GaAlO3 in Pmn21, #31, (100) face, 7.7 Å film by HSEsol (remark: doubtful: the cells may differ in a second way, such as a distortion that only some of them made, so their differences needn't come from the stated change) => calculated direct band gap 4.263 eV; vs experimental value: GaAlO3 (alloy, R-3c): band gap = 6.45 eV (film, XPS energy-loss onset)
ordered Ga0.5Al0.5As in Pmc21, #26 by PBE0@PBE => calculated direct band gap 2.413 eV
NaLiSe in F-43m, #216, (110) face, 18.4 Å film by LDA (remark: doubtful: the cells may differ in a second way, such as a distortion that only some of them made, so their differences needn't come from the stated change) => calculated direct band gap 2.219 eV
orthorhombic germanium(II) sulfide in Pnma, #62, nanosheet, 2 layers by TPSS => calculated direct band gap 1.593 eV; vs experimental value: bulk GeS (Pnma): smallest direct gap = 1.6 eV (single crystal, room-temperature absorption)
AlH3 in Pnnm, (010) surface, 7.3 Å film by SCAN (remark: doubtful: the cells may differ in a second way, such as a distortion that only some of them made, so their differences needn't come from the stated change) => calculated direct band gap 3.209 eV; vs experimental value: bulk AlH3 (R-3c): optical gap = 3.72 eV (powder, UV-vis diffuse reflectance absorption edge)
NaLuO2 in I41/amd, #141, (001) face, 7.5 Å film by HSE06 => calculated direct band gap 4.070 eV
rock-salt calcium sulphide in Fm-3m, #225, (001) face, 14.1 Å film by HSE06 => calculated direct band gap 3.453 eV; vs experimental value: bulk CaS (Fm-3m): smallest direct gap = 5.3 eV
MgHf2O5 in Cmcm, #63, (010) face, 10.4 Å film by HSE06@PBE => calculated direct band gap 5.199 eV